First-principles data

Formula	Space group	Theory	Result	experimental value
SmAlO3 perovskite	-	vdW-DF3-opt2	lattice constant a 5.303 Å; lattice constant b 7.484 Å; lattice constant c 5.292 Å	a = 5.29, b = 7.474, c = 5.291 Å (diffraction, on the paper's own axes)
rock-salt LaTe	-	MS2	lattice constant a 6.425 Å	a = 6.435 Å
tetragonal Fe2As	P4/nmm, No. 129	r2SCAN meta-GGA	lattice constant a 3.815 Å; lattice constant c 5.772 Å	a = 3.634, c = 5.985 Å (Cu2Sb type)
B2 LaMg	Pm-3m	RPBE	lattice constant a 4.016 Å	a = 3.963 Å (CsCl type)